DFT (PBEsol) predicts that a neutral In vacancy defect in InVC$_{2}$ (indium vanadium carbide) in R3m, no. 160 (simulation box of 28 atoms) has an average nearest-neighbor outward relaxation at the defect site of 0.016 Å and a maximum host-atom displacement of 0.257 Å.
DFT (PBEsol) gives a thin (110)-oriented layer of SiS$_{2}$ (roughly 10 Å in thickness, outermost S sites occupied by Te) a calculated lowest direct band-gap energy E$_{dir}$ of 1.685 eV.
DFT (PBEsol) gives the (010) surface plane of In$_{4}$GaP$_{4}$As in Cm, no. 8 (thickness t = 8.2 Å) an ionization potential (IP) of 5.2 eV.
SCAN gives the (11$\bar{2}$0) surface plane of GaAlBAs$_{3}$ in P3m1, no. 156 (thickness t = 9.6 Å) a calculated lowest direct band-gap energy E$_{dir}$ of 1.093 eV.
DFT (PBEsol) predicts that a B-for-Ge substitution in quartz-type GeO$_{2}$ (substitution level 1/9) has a calculated maximum bandgap in the neighbourhood of the Fermi energy of 3.095 eV and a calculated energy gap between occupied and unoccupied states of 0.161 eV. In experiments on undoped GeO2 (hexagonal, quartz type, P3121), the band gap is 6.6 eV.
DFT (PBEsol) predicts that Ta substituting for Hf in HfVO4 in Cmmm (1 in 4) (remark: doubtful) has a near-Fermi-level density of states (DOS, window half-width ≈ 0.4 eV) of 0.462 states/eV per atom and a DOS spin polarization near E$_{F}$ of 99.72 %.
DFT (PBEsol) gives the (11$\bar{2}$0) surface plane of CaCuP (calcium copper phosphide) in P6$_{3}$/mmc, no. 194 (thickness t = 6.0 Å) a surface energy γ of 1.3 J m⁻².
rVV10 predicts that a two-dimensional (2D) nanosheet of WSeTe in P6$_{3}$mc, no. 186 (thickness of 2 layers) has a cleavage energy E$_{cl}$ of 0.5 J m⁻².
DFT (PBE) gives PtAgCu3 in R3m a lowest optical-branch frequency at the BZ center (negative for an imaginary mode) of 47.83 cm⁻¹.
DFT (PBEsol) gives Si$_{3}$CSn$_{2}$ in Imm2, no. 44 an a-axis lattice constant of 3.916 Å, a unit cell dimension b of 3.764 Å, a c of 16.60 Å, a ρ$_{calc}$ of 4.528 g/cm3, a mean nearest-neighbor separation of 2.301 Å and a mean nearest-neighbour (NN) distance of carbon for a coordination number of 4 of 2.183 Å.
DFT (r2SCAN) predicts that 6R-CaSi2 in R-3m has an a-axis lattice constant of 3.870 Å and a c of 30.33 Å. Experiment gives CaSi2 (R-3m) a = 3.856, c = 30.652 Å (6R polytype, hexagonal setting, powder X-ray diffraction with LaB6 standard).
DFT (PBEsol) predicts that a neutral W vacancy defect in a sheet of WS$_{2}$ (tungsten sulfide) (simulation box of 36 atoms) has an E$_{vac}$ − E$_{CBM}$ of 5.4 eV.